| formula | symmetry | case | theory | remark | result | measured |
|---|---|---|---|---|---|---|
| cubic Ca₈Co | No. 225 | under uniaxial strain of -0.75% in the [110] direction | HSE12s | doubtful | DOS within ~0.2 eV of EF 0.613 states/eV per atom | - |
| rhombohedral In₃Se₄ | No. 166 | under uniaxial strain of -3.6% in the [11̄00] direction | HSE12s | - | DOS within ~0.2 eV of EF 0.153 states/eV per atom | - |
| orthorhombic TiBi₂Sb | No. 36 | cell parameters taken from HfBi₂Sb | AM05 | - | DOS within ~0.2 eV of EF 0.632 states/eV per atom | - |
| hexagonal ZrPdSi | No. 189 | - | GGA-PBEsol | - | DOS within ~0.2 eV of EF 0.437 states/eV per atom | - |
| rock-salt CoO | No. 225 | - | LDA | not the ground state | DOS within ~0.2 eV of EF 1.989 states/eV per atom; mean Fermi speed 1.555 10⁵ m/s; DOS spin polarization near EF -67.57 %; maximum site-projected spin moment 2.198 Bohr magnetons | ordered moment 3.8 μB (NaCl type, for Co, extrapolated to 0 K) |
| orthorhombic PuPt | No. 63 | - | LDA (VWN) | - | DOS within ~0.2 eV of EF 3.810 states/eV per atom; mean Fermi speed 0.962 10⁵ m/s; DOS spin polarization near EF 87.01 %; maximum site-projected spin moment 4.798 Bohr magnetons | - |
| cubic TiSi | No. 198 | cell parameters taken from MnSi | r²SCAN | - | DOS within ~0.2 eV of EF 0.679 states/eV per atom | - |
| tetragonal SmPt₂Zn₂ | No. 123 | +0.8% equibiaxial strain in (110) | HSE | - | DOS within ~0.2 eV of EF 0.704 states/eV per atom; DOS spin polarization near EF 53.99 % | - |
| orthorhombic LiMoPO | No. 51 | -2.4% equibiaxial strain in (100) | OFR2 | doubtful: the k-mesh, or the interpolation on it, may be too coarse | DOS within ~0.2 eV of EF 0.616 states/eV per atom | - |
| Mn4NiC2As | P-6m2 | -0.8% biaxial strain in the (11-20) plane | GGA-PBEsol | - | DOS within ~0.2 eV of EF 0.738 states/eV per atom; DOS spin polarization near EF -7.81 %; maximum site-projected spin moment 2.036 Bohr magnetons; E_strain 1.482 meV atom⁻¹; average in-plane normal stress (+ tensile, − compressive) -2.746 GPa | - |
| cubic perovskite SrNbO₃ | No. 221 | +1.6% equibiaxial strain in (111) | TM | - | DOS within ~0.2 eV of EF 0.252 states/eV per atom; E_strain 5.065 meV atom⁻¹; average in-plane normal stress (+ tensile, − compressive) 4.021 GPa | - |
| tetragonal Au₄InSn₂Sb | No. 139 | - | vdW-DF2 | - | DOS within ~0.2 eV of EF 0.491 states/eV per atom | - |
| orthorhombic Mn₃Pt₂PdNi₂ | No. 47 | - | r²SCAN | - | DOS within ~0.2 eV of EF 0.459 states/eV per atom; DOS spin polarization near EF 0.41 %; maximum site-projected spin moment 3.861 Bohr magnetons | - |
| orthorhombic PtCo₄Ni₃ | No. 25 | +1% equibiaxial strain in (010) | r²SCAN | - | DOS within ~0.2 eV of EF 0.984 states/eV per atom; DOS spin polarization near EF -71.68 %; maximum site-projected spin moment 1.979 Bohr magnetons | - |
| monoclinic ordered W₀.₆Mo₀.₄N | No. 8 | under biaxial strain of +1% in the (001) plane, other dimensions fixed | rSCAN | - | DOS within ~0.2 eV of EF 0.528 states/eV per atom | - |
| cubic HfNbF₆ | No. 225 | -1% equibiaxial strain in (111) | GGA-PBEsol | - | DOS within ~0.2 eV of EF 1.222 states/eV per atom; E_strain -0.046 meV atom⁻¹; average in-plane normal stress (+ tensile, − compressive) 0.006 GPa | - |
| rhombohedral LuMoN₂ | No. 166 | cell parameters taken from ScMoN₂ | vdW-DF-cx | - | DOS within ~0.2 eV of EF 0.345 states/eV per atom; mean Fermi speed 5.099 10⁵ m/s | - |
| trigonal Pt₇Pd₂ | No. 162 | - | optPBE-vdW | - | DOS within ~0.2 eV of EF 1.872 states/eV per atom | - |
| trigonal Co₂Al₃ | No. 164 | - | rMGGAC | - | DOS within ~0.2 eV of EF 0.780 states/eV per atom | - |
| tetragonal Y₂HgAl | No. 123 | - | r²SCAN | - | DOS within ~0.2 eV of EF 0.495 states/eV per atom; mean Fermi speed 4.335 10⁵ m/s; Hill shear modulus 35.37 GPa; Hill Young's modulus EH 90.71 GPa; c11 97.17 GPa; c12 47.78 GPa | - |
| rhombohedral KReBr₆ | No. 148 | under biaxial strain of -3% in the (0001) plane, other dimensions fixed | GGA-PBEsol | - | DOS within ~0.2 eV of EF 0.497 states/eV per atom; DOS spin polarization near EF 99.35 %; maximum site-projected spin moment 1.437 Bohr magnetons; E_strain 7.620 meV atom⁻¹; average in-plane normal stress (+ tensile, − compressive) -1.272 GPa | - |
| cubic CaInF₆ | No. 225 | +3% equibiaxial strain in (001) | GGA-PBEsol | doubtful: the average over energy may be far from the value at the Fermi level itself, and can even change the other way | DOS within ~0.2 eV of EF 1.759 states/eV per atom | - |
| cubic TiCo₃ | No. 225 | - | AM05+SOC | - | DOS within ~0.2 eV of EF 2.356 states/eV per atom; maximum site-projected spin moment 1.601 Bohr magnetons; maximum on-site orbital magnetic moment (absolute value) 0.129 Bohr magnetons | - |
| orthorhombic UGe₂ | No. 65 | +1.5% equibiaxial strain in (100) | r²SCAN | - | DOS within ~0.2 eV of EF 0.994 states/eV per atom; DOS spin polarization near EF 47.31 %; maximum site-projected spin moment 1.932 Bohr magnetons | unstrained UGe2 (orthorhombic, Cmmm): ordered moment 1.4 μB (for U, quoted from earlier experiment) |